We ran r²SCAN+rVV10 on pyrite-type iron ditelluride and found that its electronic DOS in a window of about ±0.4 eV centered on the Fermi energy is 0.970 states/eV per atom.

When I substituting for S (site 7 of 8) in trigonal TiSn3S8 (P3m1, trigonal) (substitution level 1/24) is calculated with TASK (remark: doubtful), the calculated widest band gap in the vicinity of the Fermi level is 0.706 eV.

When the (11-20) surface of trigonal ScAgTe2 (P-3m1, trigonal) (10.4 Å thick film) is calculated with HISS+SOC, the calculated min. direct gap is 1.616 eV.

We ran BLYP on the (100) surface of monoclinic La5Ir2Zn5 (C2/m, monoclinic) (11.5 Å thick film) and found that its electronic DOS in a window of about ±0.2 eV centered on the Fermi energy is 0.860 states/eV per atom.

We ran r2SCAN meta-GGA on the (100) surface of TiCo (Pnma) (10.4 Å film) and found that its surface formation energy is 2.47 J/m2.

When Zn substituting for In in monoclinic Hf5NbIn2 (C2/m, monoclinic) (substitution level 1/8) is calculated with HSE06 hybrid DFT, the electronic DOS in a window of about ±0.4 eV centered on the Fermi energy is 0.616 states/eV per atom.

When the (110) surface of cubic ScAuZnIn (F-43m, cubic) (4.7 Å thick film) is calculated with PET-OMat-S (machine-learned potential), the surface formation energy is 0.79 J/m2.

When orthorhombic PbCd3Se2TeS (Fmm2, orthorhombic) is calculated with HSE06 hybrid DFT, the average volume per atom is 32.0 A^3/atom.

We ran MACE-MPA-0 (machine-learned potential) on monoclinic AgBiW2O8 (silver bismuth tungstate) (C2/m, monoclinic) and found that its average volume per atom is 14.3 A^3/atom.

When RuRhCrFeP4 (Pm) is calculated with MACE-MPA-0 (machine-learned potential), the average volume per atom is 12.8 A^3/atom.

When Ge substituting for Bi in demicheleite-(Cl) (BiSCl) (Pnma) (1 in 8) is calculated with rev-vdW-DF2, the calculated widest band gap in the vicinity of the Fermi level is 1.141 eV and the calculated HOMO-LUMO energy gap ΔEHL is 0.281 eV. In experiments on undoped BiSCl (Pnma), the band gap is 1.9 eV (powder).

We ran DFT (PBEsol) on Cd substituting for In in cubic Sc6In2O (Fm-3m, cubic) (substitution level 1/8) and found that its substitutional energy is 0.54 eV.

We ran r²SCAN+SOC on the (11-20) surface of Sc4PtCu2Al (R-3m) (11.5 Å film) and found that its electron work function is 3.69 eV.

We ran AM05 on an atomically thin sheet of Pt3S2Te2Se2 and found that its IP is 5.17 eV.

When the (110) surface of tetragonal SrCa2Zn3 (P4/mmm, tetragonal) (7.8 Å thick film) is calculated with r²SCAN+rVV10, the surface formation energy is 0.82 J/m2.

We ran rVV10 on an atomically thin sheet of monoclinic Hf2ZrSnS8 (C2/m, monoclinic) (1L) and found that its calculated band-gap energy is 0.93 eV.

When a neutral Au-on-Sc antisite in monoclinic BaScAuSe3 (P2_1/m, monoclinic) (relative to the pure elements, supercell of 24 atoms) is calculated with PET-MAD-S 1.6 (machine-learned potential), the formation energy is 6.05 eV.

When orthorhombic Fe7Co (Fmmm, orthorhombic) is calculated with EAM (force field) (remark: without LO-TO splitting), the highest-frequency Γ mode without LO–TO splitting is 279 cm⁻¹.

When the (11-20) surface of rhombohedral TiNbC (R3m, rhombohedral) (4.6 Å thick film) is calculated with r2SCAN meta-GGA, the electron work function is 3.25 eV.

We ran r²SCAN+SOC on tetragonal FrLiPo (P4/nmm, tetragonal) (remark: doubtful: it includes the strain energy of another functional's geometry) and found that its formation energy is -1.00 eV per atom.

We ran r2SCAN meta-GGA on Ni substituting for As in orthorhombic Cu3AsS4 (substitution level 1/4) and found that its calculated HOMO-LUMO energy gap ΔEHL is 0.000 eV.

We ran HSE06 hybrid DFT on trigonal Nb5MoN6 (P-31m, trigonal) and found that its average volume per atom is 10.5 A^3/atom.

When Si substituting for Al in Sc3Zn8Al (R3m) (1 in 4) is calculated with r2SCAN meta-GGA, the lattice parameter along the a axis is 5.198 Å, the c lattice constant is 25.16 Å, the average bond length at the dopant site (16 nearest neighbors) is 3.112 Å and the relative change in mean atomic volume is 1.125 %.

We ran r²SCAN+D4+SOC on B substituting for Zn (site 1 of 4) in triclinic Cd2Zn4SeTe5 (P1, triclinic) (substitution level 1/8) and found that its substitutional energy is 3.61 eV.